First-principles data

Calculations on Ag2MgSiO4 [I-4] (at 2 GPa) with HSE06 yield a cell volume per atom of 12.8 A^3/atom.
With r2SCAN, we obtain for CuGeP2 [Fdd2, #43] a cell volume per atom of 18.6 A^3/atom.
With PET-OMat-S (machine-learned potential), we obtain for RuTa [P4/nmm, #129] a cell volume per atom of 16.2 A^3/atom. Experimentally, RuTa (P4/mmm) has a volume of 15.37 Å³/atom (diffraction).
With SevenNet-l3i5 (machine-learned potential), we obtain for Ga2Fe6N [P4/mmm, #123] (+2.4% biaxial strain in the (001) plane) a cell volume per atom of 11.4 A^3/atom.
With PBEsol, we obtain for FeCrSrP2 [I-4m2, #119] a cell volume per atom of 16.6 A^3/atom.
Calculations on MoNb4Si3C8 [P3m1, #156] with PET-OMat-S (machine-learned potential) yield a cell volume per atom of 12.8 A^3/atom.
Calculations on InFe2Si [P4/mmm, #123] (spins alternating (100) planes) with TM yield a cell volume per atom of 12.7 A^3/atom.
With HSE06, we obtain for MgNa4Si2Se6 [C2, #5] (-3% uniaxial strain along [100]) a cell volume per atom of 23.3 A^3/atom.